First-principles data

In the lab, SrTiO3 (perovskite, Pm-3m) shows a smallest direct gap of 3.75 eV (ellipsometry). We ran DFT-r2SCAN on SrTiO3 (Ima2) and found that its theoretical smallest valence-to-conduction band separation at the same k-point is 2.39 eV.
When monoclinic copper zinc molybdenum oxide Cu<sub>2</sub>ZnMo<sub>2</sub>O<sub>8</sub> (P2<sub>1</sub>/c) is calculated with DFT-HSE06, the theoretical smallest valence-to-conduction band separation at the same k-point is 2.73 eV.
We ran DFT-HSE06 on hexagonal WSi<sub>2</sub>N<sub>4</sub> (P6<sub>3</sub>/mmc) and found that its theoretical smallest valence-to-conduction band separation at the same k-point is 3.35 eV and its theoretical SOC-corrected band gap is 2.93 eV.
As measured, Al2SiO5 (Pnma) has a band gap of 9.1 eV (single crystal, XPS valence edge plus core-level electron energy loss onset). As measured, Al2SiO5 (andalusite, Pnnm) has a density of 3.2 g/cm³ (293 K). When monoclinic Al<sub>2</sub>SiO<sub>5</sub> (C2/c) is calculated with DFT-HSE06, the theoretical smallest valence-to-conduction band separation at the same k-point is 8.00 eV, the mass per unit volume is 4.01 g/cm³ and the energy above the lowest-energy combination of other phases is 92 meV/atom.
As measured, ZnAl2Te4 (defect chalcopyrite (uncertain), I-4) has a density of 4.95 g/cm³. We ran DFT-HSE06 on tetragonal zinc aluminum telluride ZnAl<sub>2</sub>Te<sub>4</sub> (P-42<sub>1</sub>m) and found that its theoretical smallest valence-to-conduction band separation at the same k-point is 2.34 eV, its theoretical SOC-corrected band gap is 2.10 eV, its mass per unit volume is 4.80 g/cm³ and its energy above the lowest-energy combination of other phases is 12 meV/atom.
When rhombohedral NaPO<sub>3</sub>NH<sub>3</sub> (R-3) is calculated with DFT-HSE06, the theoretical smallest valence-to-conduction band separation at the same k-point is 6.86 eV.
When orthorhombic lithium aluminum carbide LiAlC (Fddd) (NM calculation) is calculated with DFT-r2SCAN, the theoretical smallest valence-to-conduction band separation at the same k-point is 1.37 eV.
When orthorhombic Ba<sub>3</sub>AgP<sub>8</sub>F<sub>48</sub> (Amm2) is calculated with HSE06+D3, the theoretical smallest valence-to-conduction band separation at the same k-point is 2.74 eV, the mass per unit volume is 3.24 g/cm³ and the energy above the lowest-energy combination of other phases is 18 meV/atom.